Calculated properties

[MS2] Heusler GaTiNi2: formation enthalpy = -0.55 eV per atom; vs experimental value: formation enthalpy -170 kJ/mol (give or take 0.023, by high-temperature direct reaction calorimetry)
[HSE06] L21 SnVNi2: formation enthalpy = -0.30 eV per atom
[optB86b-vdW] rock-salt MnO [Fm-3m]: formation enthalpy = -1.41 eV per atom; vs experimental value: formation enthalpy -385.22 kJ/mol, or -1.9963 eV/atom (manganosite, 298 K, calorimetry)
[AM05] inverse Heusler GaCoFe2: formation enthalpy = -0.15 eV per atom
[rev-vdW-DF2] double perovskite Cs2NaFeCl6 [Fm-3m]: formation enthalpy = -1.69 eV per atom
[optB88-vdW] C15 Co2Nb: formation enthalpy = -0.17 eV per atom; vs experimental value: formation enthalpy -13.7 kcal/mol (298 K)
[PBE] paraelectric antimony sulphoiodide: formation enthalpy = -0.32 eV per atom; vs experimental value: SbSI (phase not stated): formation enthalpy -25.4 kcal/mol (vapour pressure measurement)
[PBE] AlB2-type TiB2 [P6/mmm]: formation enthalpy = -1.07 eV per atom; vs experimental value: formation enthalpy -76.14 kcal/mol (298 K, direct synthesis calorimetry)
[MACE-MPA-0 (a learned potential that was trained on PBE), at its own relaxed structure and not DFT's] B2 RuSc: formation enthalpy = -0.53 eV per atom; vs experimental value: formation enthalpy -89 kJ/mol, or -0.461 eV per atom (give or take 0.023, by direct synthesis calorimetry)
[LDA] Ir3Ge7-type trimolybdenum heptaantimonide: formation enthalpy = -0.06 eV per atom
[r²SCANh] trippkeite (copper(II) metaarsenite): formation enthalpy = -1.16 eV per atom
[r²SCAN-L] rocksalt zirconium(IV) carbide: formation enthalpy = -0.97 eV per atom; vs experimental value: formation enthalpy -207.1 kJ/mol (298 K)
[BLYP] tantalum nickel sulfide (Ta2NiS5) [Cmcm] (remark: it relaxed far from the starting structure): formation enthalpy = -0.97 eV per atom
[r²SCAN+D4] ZnNa2Ge2Se6 [I4/mcm]: formation enthalpy = -0.73 eV per atom
[r²SCAN+rVV10] Ru3Sn7 [Im-3m]: formation enthalpy = -0.21 eV per atom
[PBE] bismuthinite (bismuth sulphide) [Pnma]: formation enthalpy = -0.35 eV per atom; vs experimental value: formation enthalpy -143 kJ/mol (298 K)